Simulation summary

When Lu2Zr2O7 (space group P-1) (no spin) is calculated with r2SCAN+rVV10, the E_f is -3.8 eV atom⁻¹. When Ag2MnSnTe4 (space group I-42m) is calculated with r2SCAN, the E_f is -0.3 eV atom⁻¹. When Sc5ZrCo4 (space group P4/mmm) is calculated with r2SCAN, the E_f is -0.3 eV atom⁻¹. When InAs is calculated with r2SCAN, the E_f is -0.4 eV atom⁻¹. In experiments on it, the formation enthalpy is -58.6 kJ/mol (298 K). We ran r2SCAN on full-Heusler Fe2VSi and found that its E_f is -0.4 eV atom⁻¹. When V3MoO6 (space group R3) is calculated with r2SCAN, the E_f is -2.4 eV atom⁻¹. When InS (space group P63/mmc) is calculated with r2SCAN+rVV10, the E_f is -0.7 eV atom⁻¹. Experimentally, InS (Pnnm) has a formation enthalpy of -33 kcal/mol (298 K). We ran LDA on Ti3GaO (space group Cmcm) and found that its E_f is -1.6 eV atom⁻¹. We ran r2SCAN+rVV10 on KH2PO4 (space group P-1) and found that its E_f is -2.0 eV atom⁻¹. In experiments on KH2PO4 (I-42d), the formation enthalpy is -2.032 eV/atom (298.15 K, National Bureau of Standards evaluation). When Pt2Cu (space group P-3m1) is calculated with r2SCAN, the E_f is -0.1 eV atom⁻¹. We ran r2SCAN+rVV10 on wurtzite LiBr (space group P6_3mc) and found that its E_f is -1.7 eV atom⁻¹. In experiments on LiBr (Fm-3m), the formation enthalpy is -350.52 kJ/mol (298 K). When La4Pt3Ga (space group Pmm2) is calculated with r2SCAN, the E_f is -1.1 eV atom⁻¹. When AuW23N48 (space group P1) is calculated with r2SCAN, the E_f is -0.2 eV atom⁻¹. We ran r2SCAN on SrCrTeO6 (space group P312) and found that its E_f is -2.1 eV atom⁻¹. We ran HSE06 on As16S17 (space group P1) and found that its E_f is -0.1 eV atom⁻¹. We ran r2SCAN on Ti3Zn (space group P6_3/mmc) and found that its E_f is -0.1 eV atom⁻¹.